HSE06 gives trigonal SrCeO3 (space group P3m1) a calculated smallest direct gap of 3.525 eV.

revTPSS predicts that rhombohedral Li2MnV3O8 (space group R3m) (-0.5% uniaxial strain along [0001]) has an electron effective mass m* of 1.85 m₀.

PBEsol predicts that trigonal CoAuCu2Sn4 (space group P3m1) has a ΔHf of -0.02 eV per atom.

PBEsol gives monoclinic PdPtTe2Se2 (space group P2/m) (on the lattice of PdNiTe2Se2) an electronic DOS in a window of about ±0.2 eV centered on the Fermi energy of 0.420 states/eV per atom.

RPBE gives Cu2MnSnTe4 (space group I-42m) (remark: doubtful: it includes the strain energy of another functional's geometry) a ΔHf of -0.15 eV per atom.

GFN1-xTB (tight binding) predicts that monoclinic In4AlN5 (space group C2/m) (-1% biaxial strain in the (001) plane) has an E_strained − E_unstrained of 2.024 meV atom⁻¹ and a direction-averaged in-plane stress σip (positive for tension) of -2.488 GPa.

PBE gives orthorhombic Pt2GeSi (space group Pmc21) (-4.5% uniaxial strain along [010]) a cell parameter a of 3.777 Å, a b-axis length of 5.824 Å, a c-axis length of 5.804 Å, a volumetric mass density of 12.77 g/cm^3, a nearest-neighbor distance averaged over all atoms of 2.444 Å and a shortest bond length from Ge to its first coordination sphere of 2.514 Å.

PBEsol predicts that tetragonal Sr2ScNbO6 (space group P4/mmm) has a calculated smallest direct gap of 0.917 eV.

PBE predicts that monoclinic HfZr3O8 (space group C2/c) (remark: doubtful: it includes the strain energy of another functional's geometry) has a total-energy difference E − E(ordered P-4m2) of -0.116 meV atom⁻¹.

rev-vdW-DF2 predicts that CrPS4 (space group C2/m) (-2.25% biaxial strain in the (001) plane) has a volume per atom of 19.4 Å^3/atom. Measurements on unstrained CrPS4 (C2) find a volume of 20.16 Å³/atom (diffraction).

PBE predicts that hexagonal Sn (space group P63/mmc) (remark: doubtful) has an electronic DOS in a window of about ±0.2 eV centered on the Fermi energy of 0.048 states/eV per atom.

SevenNet-l3i5 (machine-learned potential) predicts that hexagonal Ni3N has a volume per atom of 9.8 Å^3/atom.

PBEsol gives rhombohedral RbLuO2 (space group R-3m) a directionally averaged hole effective mass (harmonic mean) of 0.918 m₀.

PBEsol predicts that trigonal HfWC (space group P3m1) has a bulk elastic modulus of 251 GPa.

PBEsol predicts that orthorhombic SnGeSi2O8 (space group Pmmm) has a lowest zone-center optical phonon frequency (negative if imaginary) of 135.4 1/cm.

PBE predicts that hexagonal In2ZrN2S2 (space group P-6m2) (remark: without LO-TO splitting) has a highest-frequency Γ mode without LO–TO splitting of 582 1/cm.

r2SCAN gives cubic CuTi (space group Pm-3m) (on the lattice of CuZr) an average vF of 3.496 10⁵ m/s and a maximum local spin moment of 0.770 Bohr magnetons.

PBE gives tetragonal LiLaBi2O7 (space group I-4m2) (remark: doubtful) an electronic DOS in a window of about ±0.4 eV centered on the Fermi energy of 0.164 states/eV per atom.

GW (G₀W₀@PBE) predicts that trigonal Ge2Y2Te5 (space group P-3m1) has a calculated band gap of 1.30 eV.

PBE gives Ga6AsSb5 (space group Cm) (remark: doubtful: it includes the strain energy of another functional's geometry) a ΔHf of -0.18 eV per atom.

PET-OMat-S (machine-learned potential) gives tetragonal WSi2 (space group I4/mmm) (+2% uniaxial strain along [001]) a volume per atom of 13.8 Å^3/atom. Experimentally, unstrained WSi2 (I4/mmm) has a volume of 13.48 Å³/atom (diffraction).

r2SCAN gives cubic Cu3Si (space group Fm-3m) a calculated band gap of 0.00 eV.

SevenNet-0 (machine-learned potential) gives rock-salt TiN (space group Fm-3m) (-3.6% uniaxial strain along [111], other dimensions held) a lowest zone-center optical phonon frequency (negative if imaginary) of 514.3 1/cm.

PBEsol gives tetragonal Ba3Sn2TiO9 (space group P4/mmm) an electron effective mass m* of 0.25 m₀.

GFN1-xTB (tight binding) gives orthorhombic Ge3Si7 (space group Imm2) (+1.5% biaxial strain in the (001) plane) an electron effective mass m* of 0.40 m₀.

GFN1-xTB (tight binding) gives rhombohedral NbMoS2Se2 (space group R3m) (remark: without LO-TO splitting) a highest-frequency Γ mode without LO–TO splitting of 357 1/cm.

r2SCAN predicts that cubic perovskite KNiF3 (+1.5% biaxial strain in the (001) plane, other dimensions held) (remark: not the ground state) has a lowest zone-center optical phonon frequency (negative if imaginary) of 129.4 1/cm.

PBEsol gives Ni4N (space group P-43m) an electronic DOS in a window of about ±0.2 eV centered on the Fermi energy of 0.892 states/eV per atom.

r2SCAN+D3(BJ)-ATM gives cubic ThO2 a directionally averaged hole effective mass (harmonic mean) of 1.226 m₀.

PBEsol gives monoclinic In2Hf2O7 (space group C2/m) (at 6 GPa) an electron effective mass m* of 0.19 m₀.

PBE gives LiCaAlF6 (LiCAF) a volume per atom of 12.1 Å^3/atom. When it is measured, the volume is 11.63 Å³/atom (diffraction).

PBE predicts that Cd2SSe (space group P3m1) has a volume per atom of 28.4 Å^3/atom.